Simulation summary

Within VASP (PBEsol with hybrid band edges), Ga-doped Ge (10^16.1 cm⁻³) grown at 700 °C (remark: an upper limit) is found to have a compensating charge density (log10 of the value in cm⁻³) of 12.

Within r2SCAN+U, Ba2NiO3 [Immm, no. 71] is found to have a ΔE_f of -2.3 eV atom⁻¹.

CaRuSi [Pnma, no. 62] was studied in r²SCAN, where its ρ equals 5.27 g/cm3, its signed distance to the hull of all other phases (positive above) equals 148 meV atom⁻¹, its E_coh equals 4.92 eV atom⁻¹ and its electronic density of states at the Fermi level N(E_F) equals 0.51 per eV per atom.

Within our DFT code (PBEsol), Ge: the Ge(001) surface with 3 P and 3 H added, structure f4d453 is found to have an energy change from the start of 0.56 eV.

Within band alignment in G0W0 (on r2SCAN's bands), a (100)-oriented α-GeS surface is found to have a quasiparticle ionisation energy (IE) from G_0W_0 of 5.57 eV and an electron affinity χ of the lowest-energy surface from G_0W_0 of 3.71 eV. As measured, GeS (Pnma) has an electron affinity of 4.11 eV (photoemission ionisation energy minus band gap). As measured, GeS (orthorhombic layered, Pnma) has an ionisation energy of 5.74 eV (XPS).

AlN: AlN with 1 Ge, 1 O and 1 H added, and 1 Al and 2 N removed, structure 2397bd was studied in our DFT code (PBEsol), where its energy change from the start equals -2.73 eV.

Within r²SCAN, AlOF [P21/c, no. 14] is found to have a shear modulus of 51 GPa and an elastic modulus (E) of 134 GPa.

HgICl [Pmmn] was studied in rev-vdW-DF2, where its volume per atom equals 34 Å³/atom.

Within r2SCAN+rVV10, LaRh3Si2 [Imma] is found to have a ΔE_f of -1.1 eV atom⁻¹.

Within r²SCAN, epsilon1-Cu3Ge [Pmmn, no. 59] is found to have a ΔE_f of 0.0 eV atom⁻¹.

The (100) surface of ReOsSi3 [P-4c2] was studied in r²SCAN, where its surface energy σ equals 2.1 J/m2.

GaP, doped with 10^18.5 cm⁻³ Zn, grown at 1000 °C with anion share 1 was studied in VASP (PBEsol with hybrid band edges), where its log10 p (cm^-3) equals 17.82, its log10 dopant solubility [cm^-3] equals 19.35 and its dopant supersaturation equals -0.348 eV.

rock-salt AgI was studied in r2SCAN+rVV10, where its ρ equals 6.97 g/cm3, its signed distance to the hull of all other phases (positive above) equals 13 meV atom⁻¹ and its E_coh equals 2.57 eV atom⁻¹. As measured, AgI (phase not stated) has a cohesive energy of 109 kcal/mol. As measured, AgI (β, wurtzite, P63mc) has a density of 5.67 g/cm³.

Within GGA-PBE, Ba3Cu2Au2 [Imm2, no. 44] is found to have a ΔE_f of -0.4 eV atom⁻¹.

ScCu2TlP2 [P-3m1, no. 164] was studied in r²SCAN, where its volume per atom equals 18 Å³/atom.

NiTh2N3 [Immm, no. 71] was studied in r²SCAN, where its volume per atom equals 14 Å³/atom.

Within r²SCAN, Pr2Ni2I [P63/mmc, no. 194] (remark: 4f moments left out; the magnetic order is undecided) is found to have a maximum local magnetic moment of 0.07 Bohr magnetons, a saturation magnetisation μ_0M_s of 0.01 T, a magnitude of the spin polarization at the Fermi level of 14 % and an energy by which FM order is favored over the best competing order of 0.0 meV per magnetic atom.

Within r2SCAN+rVV10, okayamalite (Ca2SiB2O7) is found to have a net magnetization of 0.0 μB/atom.

CaZn2N2 [P-3m1, no. 164] (ion: Zn, by: vacancy) was studied in the learned potential PET-MAD (on structures that it relaxed and DFT didn't), where its Zn vacancy migration barrier from a machine-learned potential equals 0.07 eV and its 3D percolation barrier for zinc vacancy hopping, computed with a machine-learning force field (MLFF) equals 5.32 eV.

Within GGA-PBE, Y3In5 [Cmcm, no. 63] is found to have a volume per atom of 26 Å³/atom.

Within r²SCAN, CaAlB3O7 [Cmme, no. 67] is found to have a r2SCAN electronic dielectric constant of 3.00.

Within r2SCAN linear response, MnIBr [P2221, no. 17] (transition: Néel) is found to have a θ_CW (linear response) of -263 K, an energy width of the spin-wave dispersion from a linear-response (LR) calculation of 28 meV and a magnon velocity from linear response of 12.4 km s⁻¹.

Within r2SCAN+rVV10, Nb2O4BrCl [Pmn21, no. 31] is found to have a ρ of 4.57 g/cm3, a signed distance to the hull of all other phases (positive above) of 7 meV atom⁻¹ and an E_coh of 5.91 eV atom⁻¹.

Within r²SCAN, a (210)-oriented IrZn surface [Pm-3m, no. 221] is found to have a surface energy σ of 2.0 J/m2.

Within HSE06+D3, Li2SnS3 [C2/c, no. 15] is found to have a calculated band gap of 2.3 eV. When Li2SnS3 (C2/c) is measured, the band gap is 2.38 eV.

Within r²SCAN, BN: monolayer hexagonal BN with 3 Si added, structure adcbe6 is found to have an energy change from the start of -0.81 eV.

Ni3RhAs2 [P4mm, no. 99] was studied in r²SCAN, where its ΔE_f equals -0.3 eV atom⁻¹.

Within HSE, příbramite (CuSbSe2) [Pnma] is found to have a calculated band gap of 0.9 eV. Measurements on it find a band gap of 1.09 eV.

Er2ScNi2 [R-3, no. 148] was studied in r²SCAN, where its ρ equals 8.18 g/cm3, its signed distance to the hull of all other phases (positive above) equals 13 meV atom⁻¹ and its electronic density of states at the Fermi level N(E_F) equals 0.92 per eV per atom.

Within r²SCAN, rhombohedral BiAlO3 is found to have a ρ of 8.47 g/cm3, a signed distance to the hull of all other phases (positive above) of 53 meV atom⁻¹ and an E_coh of 5.14 eV atom⁻¹. Experiment gives it a density of 8.201 g/cm³ (perovskite, from unit-cell volume).

A hydrogen interstitial defect (H_i) in BiSb3Se6 [Pmc21, no. 26] was studied in the study of a defect in HSE06 (on r2SCAN+rVV10's structures), where its HSE06 donor charge transition level below the conduction band minimum equals 0.39 eV, its defect acceptor charge transition level (CTL) relative to E_V from the HSE06 hybrid functional equals 1.00 eV and its depth of the deepest CTL from the closest band edge (HSE06 hybrid functional) equals 0.39 eV.

Rb4ZrO4 [P-421c, no. 114] was studied in HSE, where its calculated direct band gap equals 4.55 eV.